Calculated properties

Crystal & Space group & System & experiment & Functional & Remark & Result \\
\hline
trigonal TiCuAl (11$\bar{2}$0) & P3m1, #156 & 5.6 Å thin film & - & PET-OMat-S (machine-learned potential) & - & γ$_{surf}$ 1.39 J m-2 \\
rhombohedral Pb$_4$SnSe$_5$ (11$\bar{2}$0) & R$\bar{3}$m, #166 & 4.3 Å thin film & - & GGA-PBEsol & - & calculated bandgap energy 1.32 eV \\
1T-SnSSe & - & 2D form, 1-layer & - & r2SCAN+D3(BJ) & - & cleavage energy 0.29 J m-2 \\
tetragonal V$_5$CrSi$_2$ & P$\bar{4}$m2, #115 & - & - & GGA-PBEsol & - & density of electronic states g(E) within roughly 0.4 eV on either side of the Fermi level 1.123 states/eV per atom; energy relative to the composition-weighted average of V$_3$Si and Cr$_3$Si in their Pm$\bar{3}$n forms -22.29 meV per atom \\
C40 NbSi2 & P6222 & (0001) surface, 8.8 Å film & - & DFT-LDA & - & density of electronic states g(E) within roughly 0.2 eV on either side of the Fermi level 0.771 states/eV per atom \\
tetragonal ordered W$_{0.5}$Mo$_{0.5}$GeSi & P4mm, #99 & $\mathrm{V_{Ge}}^{×}$ center (next to 1 Mo, 5 Si and 4 W), 24-site supercell, all Δμ = 0 relative to the elemental phases & - & PET-OMAD-S (machine-learned potential) & - & formation enthalpy 1.92 eV \\
HgTe & F-43m & (110) surface, 4.6 Å film & - & GGA-PBE & doubtful: it includes the strain energy of another functional's geometry & γ$_{surf}$ 0.06 J m-2 \\
monoclinic AgCu$_2$Sn (010) & P2$_1$/m, #11 & 4.5 Å thin film & - & revPBE & - & density of electronic states g(E) within roughly 0.2 eV on either side of the Fermi level 0.578 states/eV per atom \\
Ru2PtNi & Pmmm & (110) surface, 8.7 Å film & - & r²SCAN & - & work function 5.29 eV \\
rhombohedral BAl$_5$N$_6$ & R3, #146 & $\mathrm{V_{N}}^{×}$ center (site 4 of 4), supercell size: 48 atoms & - & GGA-PBE & - & net spin magnetisation per cell 0.999 Bohr magnetons; largest local spin magnetic moment μ$_{spin}$ 0.092 Bohr magnetons \\
trigonal In$_3$GaAl$_2$As$_6$ & P3m1, #156 & $\mathrm{Bi_{In}}$ center (site 3 of 3), substitution level 1/9 & - & GGA-PBEsol & doubtful & net spin magnetisation per cell 0.222 Bohr magnetons; largest local spin magnetic moment μ$_{spin}$ 0.028 Bohr magnetons \\
tetragonal ThCl$_4$ (thorium tetrachloride) & I4$_1$/amd, #141 & (110) facet, 17.9 Å thin film & - & r²SCAN & - & electron affinity χ 4.46 eV \\
orthorhombic ordered In$_{0.4}$Ga$_{0.6}$P (100) & Imm2, #44 & 4.0 Å thin film & - & GGA-PBE & - & electron affinity χ 3.70 eV \\
Ti2AgIn & P4mm & - & - & optB88-vdW & doubtful: it includes the strain energy of another functional's geometry & E$_{form}$ 0.04 eV/atom \\
orthorhombic ordered In$_{0.4}$Al$_{0.6}$P$_{0.2}$As$_{0.8}$ & Imm2, #44 & - & - & GGA-PBEsol & - & bulk elastic modulus 68 GPa \\
tetragonal BaPtSi$_3$ & I4mm, #107 & $\mathrm{Sr_{Ba}}$ center, substitution level 1/5 & - & r²SCAN & - & cell length a 4.411 Å; lattice parameter c 10.01 Å; avg. dopant–NN distance (17 neighbors) 3.342 Å; relative change in volume per atom -1.204 % \\
hexagonal ordered In$_{0.5}$Ga$_{0.5}$S & P6$_3$mc, #186 & 2D form, 1-layer & - & PBE+D3(BJ) & doubtful & E$_{vac}$ − E$_{VBM}$ 6.55 eV \\
cubic Fe (iron) & Fm$\bar{3}$m, #225 & (111) facet, 17.7 Å thin film & bulk Fe (Im-3m): band gap = 0 eV (a metal, no gap) & SCAN & doubtful & calculated bandgap energy 0.00 eV \\
KO3Cl phase II & R3m & neutral O vacancy, 45-atom cell & undoped KO3Cl (P21/m): band gap = 8.0 eV (reflection and photoemission yield spectra) & PBE0@PBE & - & calculated widest gap in the density of states around E$_F$ 6.059 eV; calculated energy of the lowest unoccupied state relative to the highest occupied state 6.059 eV \\
orthorhombic ordered Sc$_{0.625}$Al$_{0.25}$In$_{0.125}$N & Cmm2, #35 & - & - & GGA-PBEsol & - & average distance from In to its 6 nearest neighbors 2.256 Å \\
tetragonal YSc$_2$InN$_4$ & I4/mmm, #139 & $\mathrm{O_{N}}$ center (next to 1 In, 4 Sc and 1 Y), substitution level 1/16 & - & GGA-PBEsol & - & cell length a 4.635 Å; lattice parameter c 9.215 Å; avg. dopant–NN distance (6 neighbors) 2.357 Å; relative change in volume per atom -0.237 % \\
trigonal Hf$_3$S$_3$Te$_2$Se & P31m, #157 & - & - & PET-MAD-S 1.6 (machine-learned potential) & doubtful: it includes the strain energy of another functional's geometry & E$_{form}$ -1.48 eV/atom \\
orthorhombic FePtNi$_2$ & Cmmm, #65 & $\mathrm{Pd_{Ni}}$ center, 12.5% Pd substitution & - & GGA-PBEsol & - & density of electronic states g(E) within roughly 0.4 eV on either side of the Fermi level 1.017 states/eV per atom; spin polarization near E$_F$ -52.16 %; net spin magnetisation per cell 17.94 Bohr magnetons; largest local spin magnetic moment μ$_{spin}$ 2.945 Bohr magnetons \\
orthorhombic TiGeSi (100) & Fdd2, #43 & 3.7 Å thin film & - & GGA-PBEsol & - & density of electronic states g(E) within roughly 0.2 eV on either side of the Fermi level 0.646 states/eV per atom \\
tetragonal CaZnBiF (100) & P4/nmm, #129 & 8.4 Å thin film & - & PBEsol+D3(BJ) & - & E$_{vac}$ − E$_{VBM}$ 2.77 eV \\
monoclinic CuP$_2$ (copper diphosphide) & P2$_1$/c, #14 & $\mathrm{Cu_{i}}^{×}$ center, phosphorus-rich, 24 atoms/cell & - & r²SCAN & - & formation enthalpy 2.34 eV \\
orthorhombic ordered Hf$_{0.5}$Ti$_{0.5}$NCl & Pmm2, #25 & $\mathrm{V_{N}}^{×}$ center (site 1 of 2), supercell size: 24 atoms & - & PBE+D3(BJ) & doubtful: the moment doesn't fit the electron count, so bands are partly filled on this k-mesh & net spin magnetisation per cell 0.556 Bohr magnetons; largest local spin magnetic moment μ$_{spin}$ 0.136 Bohr magnetons \\
monoclinic BaNCSCl & P2$_1$/m, #11 & - & - & GLLB-SC & - & calculated bandgap energy 6.23 eV \\
tetragonal ordered In$_{0.75}$Ga$_{0.25}$Te (100) & I$\bar{4}$2m, #121 & 4.1 Å thin film & - & PET-MAD-S 1.6 (machine-learned potential) & - & γ$_{surf}$ 0.21 J m-2 \\
In4AlGaN6 & Cm & - & - & PBE+D3(BJ) & doubtful: it includes the strain energy of another functional's geometry & E$_{form}$ -0.29 eV/atom \\
monoclinic ordered SbSBr$_{0.25}$I$_{0.75}$ & Pm, #6 & $\mathrm{As_{S}}$ center (site 3 of 4), substitution level 1/8 & - & PBE+D3(BJ) & - & largest local spin magnetic moment μ$_{spin}$ 0.157 Bohr magnetons \\
monoclinic ordered CoGe$_{0.5}$Si$_{0.5}$ & P2$_1$, #4 & $\mathrm{Sb_{Si}}$ center (next to 7 Co, 5 Ge and 1 Si), 25% Sb substitution & - & r²SCAN & - & cell length a 4.537 Å; b-axis length 4.553 Å; lattice parameter c 9.256 Å; avg. dopant–NN distance (13 neighbors) 2.718 Å; relative change in volume per atom 6.204 % \\